First-principles data

| crystal | symmetry | case | theory | remark | result | experiment |
|---|---|---|---|---|---|---|
| 4H-SZn | P63mc | [0001], [1-100] shear strain component = +5.4% | vdW-DF2 | - | calculated smallest direct gap 1.482 eV | unstrained SZn (4H, P63mc): band gap = 3.85 eV |
| Ca2AgPt3 | R-3m | - | PBEsol | - | bulk modulus 128 GPa | - |
| 1T-CNb2S2 | P-3m1 | external pressure of 0.5 GPa | r²SCAN+D3(BJ) | - | density of states within about 0.2 eV of the Fermi level 0.285 states/eV per atom | - |
| GeS3Sn | P21/c | - | r²SCAN0 | - | calculated band gap 3.04 eV | band gap = 2.23 eV |
| HT-GePtTi | Pnma | -1.5% isotropic strain within the (001) plane | PBEsol | - | calculated band gap 0.00 eV | - |
| Li4Cl2IBr | I-4 | - | LDA | doubtful | hole mass (harmonic mean over directions) 1.701 m_e | - |
| AlBi2MnO6 | R3 | - | PBEsol+SOC | - | density of states within about 0.2 eV of the Fermi level 0.305 states/eV per atom; largest spin moment on one atom 3.553 μB; largest orbital moment on one atom, in size 0.016 μB | - |
| ordered Si0.5Ge0.125Sn0.375 | P3m1 | -1.6% isotropic strain within the (0001) plane | GFN1-xTB (tight binding) | - | energy relative to the unstrained cell 4.734 meV/atom; mean in-plane stress, positive in tension -1.771 GPa | - |
| NbO4Ti | I-4m2 | [100], [001] shear strain component = +2.25% | LDA | - | density of states within about 0.2 eV of the Fermi level 0.667 states/eV per atom; largest spin moment on one atom 0.000 μB | - |
| BaO6SrZr2 | Imm2 | -1% axial strain in the [100] direction | r2SCAN | - | mean electron effective mass 0.70 electron masses | - |
| Pt7Pd2 | P-62m | - | EAM (force field) | without LO-TO splitting | highest zone-center phonon frequency 175 cm⁻¹ | - |
| CoPt | R-3m | external pressure of 9 GPa | vdW-DF2 | - | calculated band gap 0.00 eV | CoPt (P4/mmm) at ambient pressure: band gap = 0 eV (metallic, no gap) |
| Ag2S4SiZn | I-4 | -4.5% isotropic strain within the (001) plane | r2SCAN | - | energy relative to the unstrained cell 18.76 meV/atom; mean in-plane stress, positive in tension -3.288 GPa | - |
| HfMo2N5Ti2 | R3m | - | PBEsol+DMFT | - | calculated band gap 0.00 eV | - |
| hexagonal LiO | - | - | PBEsol+D3(BJ) | - | calculated band gap 2.26 eV | optical gap = 3.0 eV (powder, 295 K, UV/Vis diffuse reflectance) |
| Ca2SSb2Sr2 | I4/mmm | [001], [110] shear strain component = +2.25% | r2SCAN | - | hole mass (harmonic mean over directions) 0.397 m_e; energy relative to the unstrained cell 1.042 meV/atom; shear stress 0.445 GPa | - |
| AuCu3-type Al3Pu | - | - | LDA | - | formation energy -0.37 eV per atom | Al3Pu (phase not stated): formation enthalpy = -180.8 kJ/mol |
| Al3Co4Ta | I4/mmm | - | EAM (force field) | - | elastic constant C11 149.8 GPa; elastic constant C12 20.51 GPa; elastic constant C13 99.48 GPa; elastic constant C33 151.5 GPa; elastic constant C44 49.10 GPa | - |
| Cu2ZnSnS4 | Pmc21 | - | PET-OMat-S+D3(BJ) (machine-learned potential) | - | volume 19.6 Å³ per atom | Cu2ZnSnS4 (I-4): volume = 20.02 Å³/atom (293 K, diffraction) |
| CaO6Sn2Sr | P4/mmm | - | WC | doubtful: it includes the strain energy of another functional's geometry | formation energy -2.23 eV per atom | - |
| ordered Zr0.5Ti2.5C2 | P3m1 | - | PBEsol | - | density of states within about 0.2 eV of the Fermi level 0.305 states/eV per atom | - |
| O3Te | R-3c | -2.4% axial strain in the [0001] direction | PBEsol | - | volume 11.7 Å³ per atom | unstrained O3Te (R-3c): volume = 11.27 Å³/atom (diffraction) |
| AgGaHg2S2Se2 | P1 | - | r2SCAN | - | formation energy -0.40 eV per atom | - |
| Hf3TaS2Te5Se | Pm | +3% biaxial strain in the (010) plane, other dimensions held | HSE06+D3(BJ) | - | calculated band gap 0.00 eV | - |